Calculated properties

YAg2 (space group No. 139), on the lattice of ScAg2; GGA-PBE; average nearest-neighbor distance ⟨dNN⟩: 2.907 Å; average distance from the Y site to its 10 nearest neighbors: 2.954 Å
Li2SiO3 (dilithium metasilicate) (space group No. 36); HSE03; calculated lowest direct band-gap energy E_dir: 6.963 eV
GeSi3C3Sn (space group No. 156), at 3 GPa; GGA-PBEsol; DOS within ~0.2 eV of EF: 0.175 states/eV per atom
Mn3AlC (space group No. 221), -2.4% uniaxial strain along [110], other dimensions held; GGA-PBE (remark: doubtful); strain energy: 8.227 meV/atom
NiZnSn2O6 (space group No. 146); PBE+U; largest local spin magnetic moment μ_spin: 1.800 Bohr magnetons
Li2CuBi (space group No. 225); GGA-PBEsol; ΔHf: -0.20 eV/atom
Ta2Hf3Si (space group P63/mmc); LDA; DOS within ~0.4 eV of EF: 0.827 states/eV per atom
Sc3Al2N5 (space group No. 12); PET-OMAD-S (machine-learned potential); atomic volume: 10.1 A^3/atom
Tl (space group P63/mmc); GGA-PBE; B0: 27 GPa [experiment: bulk modulus 37 GPa (298 K)]
L12 TiCo3 (space group Pm-3m); GGA-PBE; magnetic moment: 0.67 μ_B/atom
Li6NBr3 (space group No. 12); GGA-PBE; mass per unit volume: 2.585 g cm⁻³; average nearest-neighbor distance ⟨dNN⟩: 2.119 Å; cell parameter a: 8.357 Å; length of lattice vector b: 8.058 Å; c: 6.786 Å; conventional unit-cell parameter β: 123.9 deg
Sr2HfZrO6 (space group No. 225), at 3 GPa; LDA; atomic volume: 13.4 A^3/atom
Sn2ScTaO6 (space group No. 123); SevenNet-l3i5 (machine-learned potential); atomic volume: 13.6 A^3/atom
Gd2CF2 (space group P-3m1); r²SCAN; magnetic moment: 2.80 μ_B/atom
WMo3Te8 (space group No. 44), +1.2% uniaxial strain along [010]; LDA; calculated lowest direct band-gap energy E_dir: 0.932 eV
InGaSe2 (space group No. 160); PBE+D3(BJ) (remark: without LO-TO splitting); maximum zone-center phonon frequency (no LO-TO splitting): 263 cm⁻¹
ScCu2AlO4 (space group No. 164); PBE0; calculated lowest direct band-gap energy E_dir: 4.541 eV
clinopyroxene MgGeO3 (space group C2/c), +3% uniaxial strain along [001]; SevenNet-l3i5+D3(BJ) (machine-learned potential); atomic volume: 11.2 A^3/atom [experiment: unstrained MgGeO3 (C2/c): volume 10.88 Å³/atom (293 K, diffraction)]
NbWO4 (space group No. 187), +0.5% biaxial strain in the (0001) plane; r2SCAN+D3(BJ); DOS within ~0.2 eV of EF: 0.420 states/eV per atom
KLaZr2O6 (space group No. 25); GGA-PBEsol (remark: doubtful); electron effective mass m*: 0.69 m₀
MgAg2GeTe4 (space group No. 82); GGA-PBEsol; cell parameter a: 6.302 Å; c: 12.45 Å; mass per unit volume: 5.529 g cm⁻³; average nearest-neighbor distance ⟨dNN⟩: 2.670 Å; minimum first-shell coordination distance d_min of Ge: 2.621 Å; first-shell Ge bond distance (max.): 2.621 Å
WRuIr2 (space group Pmm2); GGA-PBEsol; atomic volume: 14.2 A^3/atom
Li5TaO5 (space group No. 12), -1.6% uniaxial strain along [100]; GGA-PBE (remark: doubtful); hole effective mass mh* harmonically averaged over directions: 1.836 m₀
AuGa2 (space group P-3m1); r²SCAN; calculated energy band gap: 0.00 eV [experiment: AuGa2 (CaF2 type, Fm-3m): band gap 0 eV (a metal, no gap)]